When a neutral vacancy on the indium sublattice in ScInAlN₃ in #156 (24-atom cell, from the pure elements) is calculated with r2SCAN (remark: doubtful: it includes the strain energy of another functional's geometry), the energy of formation is 4.87 eV.

We ran PBEsol on a neutral As-on-Ga antisite in In3GaPAs3 in Pmm2 (32-atom cell) and found that its average nearest-neighbor outward relaxation at the defect site is 0.108 angstrom and its max. displacement of host atoms is 0.135 angstrom.

We ran PBE on the (11-20) surface of SnSi2Ge3 in P3m1 (6.1 Å film, hydrogen-capped) and found that its VBM depth below vacuum is 4.68 eV.

When an ultrathin sheet of BiSbSeTe₂ in #10 (2 layers) is calculated with PBE+D3(BJ), the VBM depth below vacuum is 4.87 eV.

We ran PBEsol+D3 on Si substituting for N in wurtzite InN in P63mc (1 in 18) (remark: doubtful: the moment doesn't fit the electron count, so bands are partly filled on this k-mesh) and found that its theoretical gap between the highest occupied and lowest unoccupied levels is 0.000 eV.

We ran PBEsol on silicon at the nitrogen position (next to 1 Al, 1 In and 4 Sc) in AlSc₂InN₄ in #139 (1 in 16) (remark: doubtful) and found that its net μ_spin per cell is 0.110 Bohr magnetons and its largest local spin magnetic moment μ_spin is 0.023 Bohr magnetons.

When CuNiRh₄S₈ in #216 is calculated with PET-OMat-S (machine-learned potential), the ΔH_f is -0.46 eV per atom.

When a (110)-oriented film of CdSe (about 8 Å thick) is calculated with r2SCAN, the CBM depth below vacuum is 4.83 eV.

When SrCaZrRuO₆ in #82 is calculated with PBEsol, the density of states within about 0.4 eV of the Fermi energy is 0.298 states/eV per atom, the spin polarization P close to the Fermi level is -64.76 % and the largest local spin magnetic moment μ_spin is 1.055 Bohr magnetons.

When YSc₂N₃ in #12 is calculated with PET-OMat-S (machine-learned potential), the volume is 12.6 Å3/atom.

When the MoGeSi (110) surface in #107 (4.6 Å film) is calculated with optB88-vdW (remark: doubtful: it includes the strain energy of another functional's geometry), the surface energy per unit area is 1.87 J/m^2.

When the InGaO₃ (0001) surface in #148 (9.4 Å film) is calculated with HSE06@PBE, the CBM depth below vacuum is 4.24 eV.

We ran PBE+D3(BJ) on TaMoSe₂Te₂ in #1 and found that its a is 3.455 angstrom, its unit-cell parameter b is 5.993 angstrom and its lattice parameter c is 13.49 angstrom.

We ran PBE on an ultrathin sheet of CdI2-type FeBr₂ (3 layers) and found that its total magnetic moment per atom is 1.33 μ_B/atom.

When the Ga₂AlP₂As (100) surface in #119 (3.9 Å film) is calculated with HSE06@PBE, the theoretical minimum vertical band gap is 2.584 eV.

We ran PBE on the (111) surface of vacancy-ordered double perovskite Rb2SnCl6 in Fm-3m (17.5 Å film) and found that its VBM depth below vacuum is 6.86 eV.

When the YNbO₄ (001) surface in #13 (7.9 Å film) is calculated with PBEsol, the CBM depth below vacuum is 3.65 eV.

We ran GLLB-SC on an ultrathin sheet of BiSbS₃ in #12 (1 layer) and found that its theoretical minimum vertical band gap is 2.492 eV.

We ran PBEsol on the (001) surface of Ta3Ge5Si in C2 (13.5 Å film) and found that its work function Φ is 4.75 eV.

When the TaW₂ (10-10) surface in #164 (7.9 Å film) is calculated with PBEsol, the work function Φ is 4.35 eV.

We ran PBE+D3(BJ) on neutral antisite tellurium on the platinum sublattice (next to 3 Pt and 3 Te) in Pt₂Te₃ in #12 (30-atom cell) and found that its average nearest-neighbor outward relaxation at the defect site is 0.180 angstrom and its max. displacement of host atoms is 0.304 angstrom.

We ran LDA on the MgSnN₂ (11-20) surface in #160 (3.4 Å film) and found that its VBM depth below vacuum is 5.64 eV.

We ran LAK on HfTa₂C₃ in #10 and found that its density of states within about 0.4 eV of the Fermi energy is 0.258 states/eV per atom.

We ran MS2 on Se substituting for Cl (site 2 of 3) in Cs6Cl5Br in Cmmm (20% Se) and found that its net μ_spin per cell is 1 Bohr magnetons and its largest local spin magnetic moment μ_spin is 0.553 Bohr magnetons.

We ran PBEsol+D3(BJ) on Al₂AsI in #8 (remark: doubtful: it includes the strain energy of another functional's geometry) and found that its ΔH_f is -0.19 eV per atom.

We ran PET-OMAD-S (machine-learned potential) on TaNbN2 in Pc and found that its polycrystalline shear wave velocity is 4.063 km s⁻¹ and its Θ_D (elastic) is 609.3 K.

When the B2 FeAl (110) surface (8.1 Å film) is calculated with SevenNet-l3i5 (machine-learned potential), the surface energy per unit area is 1.60 J/m^2.

We ran PBEsol on a neutral Al-on-Sc antisite (site 2 of 3) in Sc2AlN3 in P2/m (24-atom cell, from the pure elements) (remark: doubtful: it includes the strain energy of another functional's geometry) and found that its energy of formation is 1.69 eV.

When NiCuAl₃ in #164 is calculated with SevenNet-l3i5 (machine-learned potential), the volume is 14.3 Å3/atom.

When the (110) surface of LiRuGa2 in Fm-3m (6.4 Å film) is calculated with PBE, the work function Φ is 4.29 eV.

We ran PBE on neutral antisite hafnium on the indium sublattice in Hf₃InN₄ in #221 (32-atom cell) and found that its density of states within about 0.4 eV of the Fermi energy is 0.294 states/eV per atom.

We ran WC on the cubic AlN (110) surface in #216 (4.6 Å film) and found that its theoretical minimum vertical band gap is 2.080 eV. Experimentally, AlN (F-43m) has a smallest direct gap of 5.93 eV (film, spectroscopic ellipsometry).